Simulation summary

DFT-PBEsol gives In2TiO5 (space group Cmcm) (remark: without LO-TO splitting) a highest zone-center phonon frequency of 769 cm⁻¹.
r2SCAN+D3(BJ) predicts that CO2 (space group #205) (at 4 GPa) (remark: without LO-TO splitting) has a highest zone-center phonon frequency of 2415 cm⁻¹. Experimentally, CO2 (alpha-CO2 (cubic), Pa-3) has a highest zone-centre phonon of 2344 cm⁻¹ (film, 65 K, infrared transmission spectroscopy).
PET-OMat-S (machine-learned potential) predicts that Au3AgZn4 (space group #166) (+1.12% [0001]/[11-20] shear strain) (remark: without LO-TO splitting) has a highest zone-center phonon frequency of 150 cm⁻¹.
DFT-r2SCAN predicts that V2MoIr (space group #225) (remark: without LO-TO splitting) has a highest zone-center phonon frequency of 230 cm⁻¹.
DFT-r2SCAN gives CaMgSbH (space group P4/nmm) (on the lattice of CaMgBiH) (remark: without LO-TO splitting) a highest zone-center phonon frequency of 787 cm⁻¹.
DFT-PBEsol gives CaZr2SO8 (space group Cmmm) (remark: doubtful: two programs disagree under PBEsol; without LO-TO splitting) a highest zone-center phonon frequency of 825 cm⁻¹.
DFT-PBEsol predicts that ordered Sn0.4Ge0.2Si0.4 (space group #166) (remark: without LO-TO splitting) has a highest zone-center phonon frequency of 392 cm⁻¹.
DFT-PBEsol gives ordered Mg0.5Hg0.5S (space group #156) (remark: without LO-TO splitting) a highest zone-center phonon frequency of 351 cm⁻¹.
DFT-r2SCAN gives Al2B3N5 (space group R3m) (-0.75% biaxial strain in the (0001) plane) (remark: without LO-TO splitting) a highest zone-center phonon frequency of 1231 cm⁻¹.
SevenNet-0 (machine-learned potential) gives ordered In0.25Ga0.75P0.75Sb0.25 (space group #160) (biaxially strained by +1% in the (0001) plane, cell otherwise fixed) (remark: without LO-TO splitting) a highest zone-center phonon frequency of 338 cm⁻¹.
SevenNet-l3i5 (machine-learned potential) predicts that τ-MnAl (space group P4/mmm) (remark: without LO-TO splitting) has a highest zone-center phonon frequency of 318 cm⁻¹.
DFT-r2SCAN predicts that ordered Mg0.25Hg0.5Zn0.25Te (space group #156) (+3.38% [11-20]/[0001] shear strain) (remark: without LO-TO splitting) has a highest zone-center phonon frequency of 262 cm⁻¹.